{"compound": "CuMg3O4", "space_group": "P4122, #91", "method": "r2SCAN+U+rVV10", "volumetric mass density [g/cm^3]": 4.47, "energy above the convex hull of competing phases [meV atom⁻¹]": 38}
{"compound": "C2TiW", "space_group": "P63/mmc, #194", "method": "G0W0@r2SCAN", "hot-electron lifetime at 2 eV (G0W0) [fs]": 10.7, "G₀W₀ IMFP for 2 eV electrons [nm]": 3.6, "G₀W₀ IMFP for 5 eV electrons [nm]": 0.9, "quasihole lifetime at 2 eV from one-shot GW [fs]": 14.1, "hot-hole inelastic mean free path λh at 2 eV from one-shot GW [nm]": 8.3}
{"compound": "RbCuHfS3", "space_group": "Cmcm", "system": "temperature: 300", "method": "derived from AMSET without the carriers' screening of phonons (r2SCAN's bands fitted to HSE06's, with spin-orbit coupling), and from the phonons' Boltzmann equation (r2SCAN)", "figure of merit zT at 900 K and optimal electron doping, with κl scaled from its 300 K value": 0.61}
{"compound": "Bi2Ta3Nb3S12", "space_group": "P321", "system": "temperature: 300", "method": "Boltzmann equation in r2SCAN", "mean phonon Γ/ω (r2SCAN, 300 K) [%]": 0.6, "fractional contribution of intermode tunnelling to κph at room temperature from the phonon Boltzmann equation in r2SCAN [%]": 3.44}
{"compound": "Ca3O15Si3Ti2Zr", "space_group": "C2/c, #15", "method": "PBE0", "remark": "without LO-TO splitting", "maximum zone-center phonon frequency (no LO-TO splitting) [1/cm]": 1014}
{"compound": "Ho2Ni3Si5", "space_group": "Ibam, #72", "system": "(0 1 0) face, non-spin-polarized", "method": "r²SCAN", "γ_surf [J m⁻²]": 1.6}
{"compound": "Ge2H3Sc2Tb2", "space_group": "I4/mmm, #139", "method": "r²SCAN", "atomic volume [Å3/atom]": 16}
{"compound": "GaHf3N2", "space_group": "P63/mmc, #194", "method": "r2SCAN+rVV10", "atomic volume [Å3/atom]": 14}
{"compound": "C2Cl2Ti3", "space_group": "R-3m, #166", "method": "r²SCAN", "volumetric mass density [g/cm^3]": 3.96, "energy above the convex hull of competing phases [meV atom⁻¹]": -4, "energy of cohesion [eV/atom]": 5.98, "DOS at EF [per eV per atom]": 0.30}
{"compound": "HfGaSb", "space_group": "Fdd2", "system": "(100) surface", "method": "r2SCAN+rVV10", "γ_surf [J m⁻²]": 1.5}
{"compound": "ferroelectric lithium niobate", "method": "an optimally tuned hybrid (PBE-based, with a spin-orbit correction)", "excess of the minimum direct energy gap over Eg as predicted by the optimally tuned hybrid [eV]": 0.09}
{"compound": "As2AuPt9Se6", "space_group": "P1, #1", "system": "(0 0 1) face", "method": "PBEsol", "γ_surf [J m⁻²]": 0.8}
{"compound": "N2ScZr", "space_group": "R-3m, #166", "system": "spin-orbit: if heavy", "method": "r²SCAN", "phonon-limited resistivity at room temperature along the most conductive direction (r2SCAN, with any spin-orbit correction) [μΩ·cm]": 13.16, "resistivity anisotropy ρ_max/ρ_min (r2SCAN, with any spin-orbit correction)": 1.07, "phonon-limited resistivity at 77 K from the Ziman formula (r2SCAN, including any spin-orbit correction) [μΩ·cm]": 0.74, "(1/ρ)(dρ/dT) of the phonon-limited resistivity at room temperature in r2SCAN with any SOC correction [% per K]": 0.475, "r2SCAN Drude scattering time τ of electrons at room temperature, including any SOC correction [fs]": 8.5, "Drude plasma energy at the r2SCAN level, with any correction for the spin-orbit interaction [eV]": 6.55}
{"compound": "antiperovskite tetramanganese nitride", "method": "r2SCAN+DMFT at 600 K with a fixed double counting, paramagnetic, with an assumed rate for phonons", "DMFT resistivity at 600 K [μΩ·cm]": 217, "paramagnetic DMFT Seebeck coefficient at 600 K [uV/K]": -2}
{"compound": "HgAsP", "space_group": "P4322", "method": "HSE06", "calculated band gap [eV]": 0.0}
{"compound": "β-lithium aluminide", "space_group": "Fd-3m, #227", "system": "spin-orbit: if heavy", "method": "anisotropic Eliashberg theory in r2SCAN", "anisotropic Eliashberg Tc (r2SCAN, with any spin-orbit correction) [K]": 0.0}
{"compound": "SnBi6Sb2Se", "space_group": "R3m", "method": "r2SCAN+rVV10", "volumetric mass density [g/cm^3]": 8.55, "energy above the convex hull of competing phases [meV atom⁻¹]": 19, "energy of cohesion [eV/atom]": 2.79, "DOS at EF [per eV per atom]": 0.04}
{"compound": "CdMoO6Se", "space_group": "P21212, #18", "method": "DD-r2SCANH with spin-orbit coupling", "calculated band gap [eV]": 5.3}
{"compound": "PdSSe", "space_group": "P212121, #19", "method": "vdW-DF3-opt2", "calculated band gap [eV]": 0.0, "experimental value": "PdSSe (PdS2 type): band gap = 0.65 eV"}
{"compound": "Pt2CuSn2", "space_group": "P-3m1", "method": "r2SCAN+rVV10", "volumetric mass density [g/cm^3]": 12.46, "energy of cohesion [eV/atom]": 5.04, "DOS at EF [per eV per atom]": 0.24}
{"compound": "GaN4TaZn2", "space_group": "I-4, #82", "system": "carriers: electrons", "method": "PBEsol, with HSE06's band energies", "acoustic-mode share of the resistance to electron transport, to the nearest 5 percent [%]": 5, "conduction-band density-of-states mass from the HSE06 band structure [m_0]": 0.61}
{"compound": "Fe8Ga4MnTi3", "space_group": "P4mm, #99", "method": "r²SCAN", "enthalpy of formation [eV/atom]": -0.1}
{"compound": "BNb6Ti2", "space_group": "Cmcm, #63", "system": "(0 1 0) face", "method": "PBEsol", "γ_surf [J m⁻²]": 2.2}
{"compound": "LuS2", "space_group": "P21/c, #14", "method": "r²SCAN", "bulk modulus K [GPa]": 89}
{"compound": "Ta3Al2C", "space_group": "P4132", "method": "r²SCAN", "atomic volume [Å3/atom]": 15}
{"compound": "AgAlBeO3", "space_group": "P3m1, #156", "method": "HSE06", "calculated band gap [eV]": 3.2}
{"compound": "HgO2Sr", "space_group": "R-3m, #166", "method": "r²SCAN", "r2SCAN electronic dielectric constant": 3.59}
{"compound": "iron(II) molybdate (FeMoO4)", "space_group": "P-1, #2", "method": "r2SCAN+U", "bulk modulus K [GPa]": 133}
{"compound": "Zr3NbN4", "space_group": "Pm-3m", "method": "PBEsol", "ρph(300 K) along the most conductive axis [μΩ·cm]": 20.48, "electrical resistivity anisotropy ratio (max/min)": 1.00, "ρph(77 K) from Ziman's resistivity formula [μΩ·cm]": 3.18, "relative temperature coefficient of the electron-phonon resistivity, d(ln ρ)/dT, at room temperature [% per K]": 0.384, "Drude relaxation time at room temperature [fs]": 3.1, "plasma frequency (PBEsol) [eV]": 8.84}
{"compound": "beryllium silicon nitride (BeSiN2)", "space_group": "Pca21, #29", "method": "HSE06", "calculated band gap [eV]": 5.8}
{"compound": "lanthanum niobate (LaNbO4)", "space_group": "Cmc21, #36", "method": "r2SCANh", "atomic volume [Å3/atom]": 14, "experimental value": "LaNbO4 (C2/c): volume = 13.85 Å³/atom (diffraction)"}
{"compound": "Cu2H3Ni2", "space_group": "Cmmm, #65", "system": "spin-orbit: if heavy", "method": "anisotropic Eliashberg theory in r2SCAN", "anisotropic Eliashberg Tc (r2SCAN, with any spin-orbit correction) [K]": 1.5}